Computed values

Q: What does GGA-PBEsol give for I substituting for Se (site 1 of 2) in Cd3SeTe2 (P3m1) (1 in 6)?
A: The substitution energy is 0.60 eV.

Q: What does r2SCAN+rVV10 give for a (112̄0)-oriented surface of AlGaSb₂ (P3m1) (6.6 Å film)?
A: The calculated band gap is 0.64 eV.

Q: What does r²SCAN give for a 2D slab of HfSSe (remark: doubtful)?
A: The electron affinity is 4.89 eV.

Q: What does TPSS give for a neutral In vacancy (site 2 of 3) in InGaP2 (Pm) (24-atom cell, from the pure elements) (remark: doubtful: it includes the strain energy of another functional's geometry)?
A: The formation energy is 3.26 eV.

Task: estimate the PBE+D3(BJ) result for SSeZr (P3m1).
Answer: mean electron effective mass 0.51 m_e

Task: estimate the PET-OMat-S (machine-learned potential) result for AgAs₂CuS₂ (Pmn2₁).
Answer: lowest optical phonon at the zone centre (negative if imaginary) 19.52 cm⁻¹

Task: estimate the GGA-PBE result for L11 CuNi (R-3m) (remark: doubtful: it includes the strain energy of another functional's geometry).
Answer: formation energy 0.03 eV/atom

Q: What does r²SCAN give for a (1 0 0)-oriented surface of orthorhombic bismuth selenide (17.5 Å film)?
A: The ionization energy is 5.58 eV.

Q: What does PBE+D3(BJ) give for AlGaIn₂O₆ (Cm) (remark: doubtful: it includes the strain energy of another functional's geometry)?
A: The formation energy is -1.90 eV/atom.

Task: estimate the GGA-PBEsol result for the (110) surface of TaVC2 (P4/mmm) (10.9 Å film).
Answer: work function 3.83 eV

Task: estimate the GGA-PBE result for C₃Nb₄Si MAX phase.
Answer: density of states within about 0.4 eV of the Fermi level 0.404 states/eV per atom

Q: What does MS2 give for HfN₃Zr₂ (P3̄m1) (remark: doubtful: it includes the strain energy of another functional's geometry)?
A: The formation energy is -1.87 eV/atom.

Q: What does HSE give for Ga₂InP₃ (P6₃mc)?
A: The calculated widest gap near the Fermi level is 1.757 eV and the calculated gap between filled and empty levels is 1.757 eV.

Q: What does GGA-PBEsol give for a (112̄0)-oriented surface of AlN₂Sc (R3̄m) (4.5 Å film)?
A: The ionization energy is 3.65 eV.

Q: What does PBE+D3(BJ) give for a sheet of HfTiSe4 (C2/m) (2 layers) (remark: doubtful)?
A: The density of states within about 0.2 eV of the Fermi level is 0.164 states/eV per atom.

Q: What does GGA-PBE give for body-centered cubic nickel?
A: The largest spin moment on one atom is 0.549 μB.
Measurements on Ni (fcc, Fm-3m) find an ordered moment of 0.6 μB (for Ni, 0 K, neutron diffraction).

Task: estimate the GGA-PBEsol result for a Zn substitutional on Al (Zn_Al) in Al₂CuIr (P4/mmm) (25% Zn).
Answer: density of states within about 0.4 eV of the Fermi level 0.280 states/eV per atom

Task: estimate the SevenNet-l3i5 (machine-learned potential) result for LaLuO₇Zr₂ (Imma).
Answer: formation energy -3.43 eV/atom

Task: estimate the GGA-PBEsol result for the (11-20) surface of La2CCl (R-3m) (7.6 Å film).
Answer: surface energy 1.01 J/m2

Q: What does MACE-MPA-0 (machine-learned potential) give for cadmium germanium nitride (P3m1)?
A: The lowest optical phonon at the zone centre (negative if imaginary) is 67.32 cm⁻¹.

Q: What does r²SCAN give for a Bi substitutional on Se (Bi_Se) (next to 1 Mo and 2 W) in a sheet of MoS₂Se₂W (1 in 12) (remark: doubtful)?
A: The electron affinity is 5.68 eV.

Q: What does HSE give for Al₃GaO₆ (R3)?
A: The calculated widest gap near the Fermi level is 6.408 eV and the calculated gap between filled and empty levels is 6.408 eV.
Experiment gives Al3GaO6 (alloy, R-3c) a band gap of 7.88 eV (film, XPS energy-loss onset).

Task: estimate the PBE+D3(BJ) result for InScTe3 (Cm).
Answer: lattice constant a 7.208 Å, lattice constant b 4.169 Å, lattice constant c 10.23 Å, density 6.043 g/cm³, mean distance to the nearest neighbour 2.876 Å and β of the conventional cell 104.2 °

Q: What does rVV10 give for the (001) surface of InTe (Fm-3m) (15.7 Å film)?
A: The density of states within about 0.2 eV of the Fermi level is 0.518 states/eV per atom.